First-principles data

NaInSeS in R3m
functional: DFT (r2SCAN)
calculated energy band gap: 1.69 eV

LaCoGe in P4/nmm, #129
functional: DFT (r2SCAN)
calculated energy band gap: 0.00 eV

La2Pd2O5 in P4_2/m, #84
functional: hybrid DFT (HSE06)
calculated energy band gap: 2.86 eV

LiBO2 in I-42d
functional: DFT (r2SCAN)
calculated energy band gap: 8.12 eV
experimental value: LiBO2 (P21/c): optical gap = 7.56 eV (vacuum-UV transmission cutoff)

Ge31MoTe8Se24 in Cm, #8
functional: hybrid DFT (HSE06)
calculated energy band gap: 0.00 eV

MgCd2TeSe2 in Cmc2_1, #36
functional: hybrid DFT (HSE06)
calculated energy band gap: 2.18 eV

WGa2 in Cmcm, #63
functional: DFT (r2SCAN)
calculated energy band gap: 0.00 eV

NaSr4SiS4 in Pban, #50
functional: DFT (r2SCAN)
calculated energy band gap: 1.23 eV